Calculated properties

rVV10 gives cubic mercury(II) fluoride (space group Fm-3m, No. 225) a mean atomic volume of 14.9 A^3/atom. Experimentally, it has a volume of 14.17 Å³/atom (diffraction).

BLYP predicts that monoclinic MoBi<sub>2</sub>O<sub>6</sub> (space group P2<sub>1</sub>/c, No. 14) (remark: it relaxed far from the starting structure) has a unit-cell edge length a of 17.782 Å, a b-axis length of 23.707 Å, a cell parameter along the c axis of 5.900 Å and an angle between the a and c axes of 90.42 °.

rVV10 gives dolomite (calcium magnesium dicarbonate) a polycrystalline shear modulus G of 46.4 GPa, a polycrystalline Young's modulus E of 120 GPa, a polycrystalline Poisson's ratio ν of 0.293, an elastic constant C<sub>11</sub> of 205 GPa, an elastic constant C<sub>12</sub> of 70.4 GPa and an elastic constant C<sub>13</sub> of 61.7 GPa. Experiment gives it a shear modulus of 45 GPa (dolomite, isotropic polycrystal average), a Young's modulus of 116.6 GPa (dolomite), a Poisson's ratio of 0.293 (295 K, Voigt-Reuss-Hill average of measured elastic constants), a C11 of 205 GPa (dolomite), a C12 of 71 GPa (dolomite, 298 K) and a C13 of 57.4 GPa (dolomite, 298 K).

B3LYP gives Ba3MgTa2O9 (space group P-3m1) (on the r2SCAN structure) a theoretical smallest valence-to-conduction band separation at the same k-point of 5.42 eV.

PBE0 gives natisite-type TiLi<sub>2</sub>GeO<sub>5</sub> a mean atomic volume of 10.7 A^3/atom.

MS2 gives δ′-LiAl3 (space group Pm-3m) a polycrystalline shear modulus G of 46.7 GPa, a polycrystalline Young's modulus E of 115 GPa, a polycrystalline Poisson's ratio ν of 0.232, an elastic constant C<sub>11</sub> of 153 GPa, an elastic constant C<sub>12</sub> of 30.5 GPa and an elastic constant C<sub>13</sub> of 30.5 GPa.

BEEF-vdW gives tetragonal Cr<sub>5</sub>Ge<sub>3</sub> (space group I4/mcm, No. 140) a mean atomic volume of 13.4 A^3/atom.

PBE+D3 predicts that tetragonal CdTl<sub>4</sub>I<sub>6</sub> (space group P4/mnc, No. 128) has a ΔH<sub>f</sub> of -0.63 eV/atom.